First-principles data

molybdenum nitride (Mo₂N) in R3̄m, (112̄0) surface plane, 4.4-Å-thick slab by r2SCAN meta-GGA (remark: doubtful: it includes the strain energy of another functional's geometry) -> surface energy σ 2.85 J/m^2
InGa3SeS3 in P3m1, neutral In-on-Ga antisite (site 1 of 3), 32-atom cell, from the pure elements by MACE-MPA-0+D3(BJ) (machine-learned potential) -> defect formation enthalpy ΔHf 0.29 eV
defect chalcopyrite CdGa₂Se₄, Ge_{Ga} defect (site 1 of 2), on 1 of 10 sublattice sites by GGA-PBEsol -> cell spin magnetic moment 0.926 μ_B, highest spin moment of any atom 0.115 μ_B
TiCoCuAl intermetallic in Pmm2 by EAM (force field) (remark: doubtful: it relaxed to a cell whose proportions differ from the given one's by over 8%) -> lowest optical-branch frequency at the BZ center (negative for an imaginary mode) 101.0 cm^-1
cubic GeTe, (100) surface plane, 12.0-Å-thick slab by rVV10 (remark: doubtful: it includes the strain energy of another functional's geometry) -> surface energy σ 0.31 J/m^2
magnesium tin oxide (MgSn₃O₄) in Pmm2, sheet, 2L by PBE+D3(BJ) -> mean nearest-neighbour (NN) spacing 2.105 angstrom, thickness between the outermost atoms 7.100 angstrom, mean interlayer spacing ⟨d⟩ 4.778 angstrom
Ru₂IrCuAl₄ intermetallic in Pmmm, neutral Vac_{Ir} defect, supercell size: 32 atoms by GGA-PBE -> average outward movement of the atoms coordinating the defect site -0.103 angstrom, largest atomic shift in the host crystal 0.135 angstrom
magnesium zinc iodide (MgZn₃I₈) in P3̄m1 by PET-MAD-S 1.6+D3(BJ) (machine-learned potential) -> E_form -0.99 eV atom⁻¹
L12 Fe₃Pt in Pm3̄m, (111) surface plane, 8.5-Å-thick slab by GGA-PBE (remark: doubtful: it includes the strain energy of another functional's geometry) -> surface energy σ 1.85 J/m^2
antifluorite Li₂S in Fm3̄m by GGA-PBE -> cell parameter a 5.726 angstrom, theoretical density 1.625 g cm⁻³, mean nearest-neighbour (NN) spacing 2.479 angstrom, shortest interatomic contact 2.479 angstrom [experimental value: a = 5.72 Å (cF12), density = 1.66 g/cm³]
rock-salt NaF in Fm-3m by GGA-PBEsol -> cell parameter a 4.632 angstrom, theoretical density 2.806 g cm⁻³, mean nearest-neighbour (NN) spacing 2.316 angstrom, shortest interatomic contact 2.316 angstrom [experimental value: a = 4.634 Å (powder, X-ray diffraction), density = 2.79 g/cm³ (cubic, single crystal, 298 K)]
1T-TiSe2 in P-3m1, sheet, 3 layers by r2SCAN meta-GGA -> vacuum work function 5.47 eV
C in Fd3̄m, (111) surface plane, 8.2 Å layer with hydrogen surface passivation by r²SCAN+D4 -> electron affinity χ 0.50 eV
θ-TaN, (112̄0) surface plane, 10.2-Å-thick slab by GGA-PBEsol -> surface energy σ 3.47 J/m^2
Al2 As1 Sb1 in P4̄m2, neutral Sb_{As} defect, supercell size: 32 atoms by GGA-PBEsol -> average outward movement of the atoms coordinating the defect site 0.152 angstrom, largest atomic shift in the host crystal 0.153 angstrom
As1 Nb4 P5 Ta2 in Cm, neutral Nb_{Ta} defect (site 2 of 2), 36-atom host supercell, chemical potentials taken from the elemental phases by GGA-PBE -> defect formation enthalpy ΔHf -0.17 eV
molybdenum cobalt silicide (MoCoSi) in F4̄3m, (110) surface plane, 9.7-Å-thick slab by GGA-PBEsol -> mean nearest-neighbour (NN) spacing 2.315 angstrom, separation of the film's two opposite outermost atomic planes 7.985 angstrom, shortest interatomic contact 2.233 angstrom
9R Li in R-3m, (11-20) surface, 4.6 Å film by GGA-PBEsol -> vacuum work function 3.00 eV [experimental value: Li (Im-3m): work function = 2.93 eV]
cadmium aluminum gallium selenide (CdAlGaSe₄) in I4̄ by r2SCAN meta-GGA -> highest Γ-point phonon frequency of the simulation cell 364.1 cm^-1, mixing enthalpy with respect to I4̄ CdGa₂Se₄ and I4̄ CdAl₂Se₄ 0.959 meV/atom
Ge1 Si2 Sn1 in P3m1, (112̄0) surface plane, 4.1 Å layer with hydrogen surface passivation by r2SCAN meta-GGA -> ionisation energy 5.66 eV
beta-Y₂Si₂O₇, neutral Vac_{Si} defect, supercell size: 33 atoms by GGA-PBE -> average outward movement of the atoms coordinating the defect site 0.197 angstrom, largest atomic shift in the host crystal 0.589 angstrom
TaMo intermetallic, (010) film, slab thickness ca. 9 Å, Miller indices {110} in the underlying cubic lattice, Nb substitution at the outermost Ta positions by GGA-PBE -> vacuum work function 4.52 eV
Al2 C1 S1 in R3m, (112̄0) surface plane, 6.9-Å-thick slab by HSE06 hybrid DFT -> electron affinity χ 3.43 eV
As4 Ga2 In3 Sb1 in Imm2, (100) surface plane, 4.2-Å-thick slab by GGA-PBE -> ionisation energy 4.85 eV
MgZn4S5 in R3m, (11-20) surface, 3.9 Å film by DFT-LDA -> ionisation energy 6.26 eV
titanium tantalum silicide (TiTaSi₄) in F222, neutral Vac_{Ta} defect, supercell size: 48 atoms by r2SCAN meta-GGA -> average outward movement of the atoms coordinating the defect site -0.085 angstrom, largest atomic shift in the host crystal 0.208 angstrom
α-WC, Mo_{W} defect, x_Mo = 25% by DFT-LDA -> mean density of states in a window of roughly ±0.4 eV centred on EF 0.178 states/eV per atom
nickel cobalt sulfide (NiCoS₂) in P3̄m1, (101̄0) surface plane, 11.6-Å-thick slab by GGA-PBEsol -> mean nearest-neighbour (NN) spacing 2.228 angstrom, separation of the film's two opposite outermost atomic planes 10.59 angstrom, shortest interatomic contact 2.175 angstrom
B3 N1 P2 in Cmcm by rev-vdW-DF2 -> calculated band gap Eg 0.00 eV
Ga2 In1 S1 Se2 in Cm, sheet, 1-layer by GGA-PBE -> effective mass of electrons 0.20 m_e
zirconium nitride (ZrN) in P6₃/mmc, (101̄0) surface plane, 8.2-Å-thick slab by DFT-LDA -> vacuum work function 3.61 eV [experimental value: ZrN (Fm-3m): work function = 3.9 eV]
Si3Ge5 in P-43m by HSE06 hybrid DFT -> calculated band gap Eg 1.00 eV